DFT results

According to DFT (PBEsol), In2AlAsSb2 in P3m1 (-0.8% biaxial strain in the (0001) plane) has a strain energy of 1.206 meV/atom and a mean biaxial stress (tension positive) of -0.796 GPa. At the PET-MAD-S 1.6 (machine-learned potential) level, rock salt muriate of potash in Fm$\bar{3}$m (remark: without LO-TO splitting) shows a highest optical phonon frequency at Γ of 147 cm^-1. In the lab, it shows a highest zone-centre phonon of 145.4 cm⁻¹. At the DFT (PBE) level, ZnTlY$_3$P$_4$ in P$\bar{4}$3m ((001) in-plane biaxial strain of +1.6%) shows a calculated lowest direct bandgap of 1.737 eV. According to SevenNet-l3i5+D3(BJ) (machine-learned potential), 3R-moly disulfide (+1.5% equibiaxial strain in (0001), other strain components zero) has a lowest zone-center optical phonon frequency (negative if imaginary) of 247.2 cm^-1.